Compound & Space group & Method & Mean atomic volume [Å³/atom] & experiment \\
\hline
Pb2MgWO6 & Fm-3m & HSE06 & 12.6 & Pb2MgWO6 (Pnma): volume 12.88 Å³/atom (diffraction) \\